Q: What does HSE06@PBE give for rhombohedral GaYN2 [R-3m] (on the lattice of YInN2)?
A: The theoretical lowest direct bandgap is 1.975 eV.

Q: What does PBE0@PBE give for trigonal ordered CdSe0.25Te0.75 [P3m1] (+2% biaxial strain in the (0001) plane, other dimensions held)?
A: The theoretical lowest direct bandgap is 1.618 eV.

Task: estimate the TPSS result for orthorhombic Cs6Cl5Br [Cmmm].
Answer: theoretical lowest direct bandgap 5.202 eV

Q: What does LDA+U give for AlTaO4 [Cmc21] (at 5 GPa)?
A: The theoretical lowest direct bandgap is 3.041 eV.

Task: estimate the GW (G₀W₀@PBE) result for Ga2AlPAs2 [P3m1] (+1.5% biaxial strain in the (11-20) plane, other dimensions held).
Answer: theoretical lowest direct bandgap 1.282 eV

Task: estimate the PBE+D4 result for rhombohedral HgBaF2Cl2 [R-3m].
Answer: theoretical lowest direct bandgap 1.954 eV

Task: estimate the PBE0 result for GaAlSb2 [P3m1].
Answer: theoretical lowest direct bandgap 1.256 eV

Q: What does LDA give for tetragonal Bi2O2Se [I4/mmm] (+4.5% uniaxial strain along [001])?
A: The theoretical lowest direct bandgap is 1.598 eV.

Q: What does B3LYP give for trigonal SnAl2ZnO6 [P-3m1] (-2% biaxial strain in the (0001) plane)?
A: The theoretical lowest direct bandgap is 0.781 eV.

Q: What does HSE06 give for orthorhombic SnTiBa2O6 [Pmm2] (+1% biaxial strain in the (010) plane)?
A: The theoretical lowest direct bandgap is 4.012 eV.

Q: What does WC give for trigonal ZnCd5Te6 [P3m1]?
A: The theoretical lowest direct bandgap is 0.720 eV.

Q: What does HSE06@PBE give for trigonal ordered Hf0.75Zr0.25S0.75Se1.25 [P3m1] (+1.2% biaxial strain in the (0001) plane)?
A: The theoretical lowest direct bandgap is 2.121 eV.

Q: What does HSE06 give for rhombohedral Sc3GaO6 [R3] (-1% biaxial strain in the (0001) plane)?
A: The theoretical lowest direct bandgap is 6.334 eV.

Q: What does GW (G₀W₀@PBEsol) give for Ga2PAs [P-4m2] (+2.25% shear strain between [110] and [001])?
A: The theoretical lowest direct bandgap is 1.417 eV.
In the lab, GaP0.5As0.5 (alloy, F-43m) shows a smallest direct gap of 2.04 eV (polycrystal, 1e+17 carriers per cm³, 300 K, electroreflectance).

Task: estimate the PBEsol result for monoclinic ordered In0.625Al0.375N [C2/m] (C2/m order with 58% unlike pairs).
Answer: theoretical lowest direct bandgap 0.746 eV

Task: estimate the PBEsol result for hexagonal BN (+1.5% uniaxial strain along [1-100]).
Answer: theoretical lowest direct bandgap 3.418 eV
When BN (hexagonal (h-BN), P63/mmc) is measured, the smallest direct gap is 6.45 eV (film, doped, 300 K, photocurrent excitation spectroscopy).

Task: estimate the HSE06@PBE result for monoclinic ordered Ge0.5Si0.5O2 [P2] (on the lattice of SnSiO4).
Answer: theoretical lowest direct bandgap 6.020 eV

Q: What does HSE06 give for tetragonal ScSbO4 [I41/amd]?
A: The theoretical lowest direct bandgap is 3.941 eV.

Q: What does PBE give for WMo3Se4Te4 [Imm2] (+2.25% biaxial strain in the (010) plane, other dimensions held)?
A: The theoretical lowest direct bandgap is 0.922 eV.

Q: What does LDA (VWN) give for beta-cristobalite SiO2 [Fd-3m] (at 1.5 GPa)?
A: The theoretical lowest direct bandgap is 5.270 eV.
Experiment gives SiO2 (P42/mnm) at ambient pressure an optical gap of 8.75 eV (single crystal, 290 K, optical absorption threshold).

Task: estimate the PBE result for orthorhombic SnZrPb2O6 [Pmm2].
Answer: theoretical lowest direct bandgap 2.179 eV

Q: What does PBE0@PBE give for rhombohedral ZnCd5S6 [R3]?
A: The theoretical lowest direct bandgap is 2.963 eV.

Task: estimate the LDA result for tetragonal ordered Zr0.5Ti0.5O2 [I41/amd].
Answer: theoretical lowest direct bandgap 3.244 eV
Experimentally, Zr0.5Ti0.5O2 (alloy, Pbcn) has a band gap of 3.65 eV (diffuse reflectance at room temperature).

Task: estimate the PBEsol result for rutile (TiO2) (at 7.5 GPa).
Answer: theoretical lowest direct bandgap 1.855 eV
When TiO2 (rutile, P42/mnm) at ambient pressure is measured, the smallest direct gap is 3.2 eV.